First-principles data

Cs2PtI6 (Fm-3m), +2.4% biaxial strain in the (001) plane by SevenNet-l3i5+D3(BJ) (machine-learned potential) => V/N 41.2 Å3/atom [expt.: unstrained Cs2PtI6 (Fm-3m): volume 38.59 Å³/atom (diffraction)]
PbGeSe4 (#65) by SevenNet-0 (machine-learned potential) => enthalpy of formation 0.01 eV atom⁻¹